Simulation summary

Compound; Symmetry; Theory; Result; experimental value
zinc-blende HgSe; F-43m, #216; GGA-PBEsol; volume 29.0 Å³ per atom; volume = 28.15 Å³/atom (diffraction)
half-Heusler ScAuSn; F-43m, #216; HSE; computed bandgap 0.31 eV; -